Simulation summary

hcp Cu by SOGGA → average volume per atom 11 Å^3/atom; vs experiment: Cu (Fm-3m): volume 11.58 Å³/atom (diffraction)